When BIBO (BiB3O6) is calculated with DFT (PBEsol), the formation enthalpy is -2.23 eV per atom.
When Cu4KP3 in R-3m is calculated with optB86b-vdW, the volume per atom is 17.4 Å3/atom.
We ran HSE03 on Sn3CdSe4 in P4/mmm (+1.5% [100]/[001] shear strain) and found that its calculated band gap is 0.00 eV.
We ran MN12-L on ZnSiO3 in Amm2 and found that its electron effective mass is 0.50 m_e.
We ran r2SCAN meta-GGA on Hg3MgSeTe3 in R3m and found that its crystal density is 6.796 g/cm³, its mean nearest-neighbor separation is 2.771 Å, its lattice parameter a is 4.552 Å, its unit-cell edge length c is 44.44 Å and its mean Hg-site bond distance (CN = 4) is 2.811 Å.
When Al4NbMg in F-43m is calculated with DFT (PBEsol), the volume per atom is 16.6 Å3/atom.
When MgYCu2 in Fm-3m is calculated with PET-MAD-S 1.6 (machine-learned potential), the polycrystalline longitudinal sound velocity is 4.315 km/s, the polycrystalline transverse sound velocity is 2.243 km/s and the Debye temperature from elastic constants is 283.7 K.
When FeNi4 in Immm is calculated with PET-OMat-S (machine-learned potential), the arithmetic mean of the Voigt and Reuss shear moduli is 90.47 GPa, the isotropic Young's modulus in the Voigt–Reuss–Hill (VRH) scheme is 232.6 GPa, the isotropic Poisson ratio (VRH) is 0.285, the polycrystalline longitudinal sound velocity is 5.844 km/s, the polycrystalline transverse sound velocity is 3.203 km/s and the Debye temperature from elastic constants is 478.9 K.
We ran r2SCAN meta-GGA on LT-PtTiGe (at 5 GPa) and found that its lattice parameter a is 5.895 Å, its crystal density is 10.23 g/cm³, its mean nearest-neighbor separation is 2.553 Å, its smallest first-neighbour distance of platinum is 2.553 Å, its maximum first-shell bond length around platinum is 2.553 Å and its relative volume variation is -2.747 %. In experiments on PtTiGe (F-43m) at ambient pressure, a = 5.935 Å (powder, diffraction).
When Ni5Ti in Cmmm is calculated with SevenNet-l3i5 (machine-learned potential), the volume per atom is 11.4 Å3/atom.
We ran HSE06 hybrid DFT on TlNa2SbSe4 in I-42m and found that its calculated smallest direct gap is 2.625 eV.
We ran DD-r2SCANH on Cs2Na2ZrS3Se in P1 and found that its calculated band gap is 5.24 eV.
We ran MACE-MPA-0 (machine-learned potential) on Ni4Pt3MnFe in Imm2 and found that its volume per atom is 13.1 Å3/atom.
When Ga2Ag2S3Te in C2 (ε_biax = -1.5% in the (001) plane) is calculated with TASK, the calculated smallest direct gap is 2.119 eV.
When LiGaS2 in I-42d is calculated with r2SCAN meta-GGA, the electron effective mass is 0.37 m_e.
We ran MS-PBEl on B1 ZrC and found that its volume per atom is 13.1 Å3/atom. As measured, it has a volume of 12.98 Å³/atom (298 K, diffraction).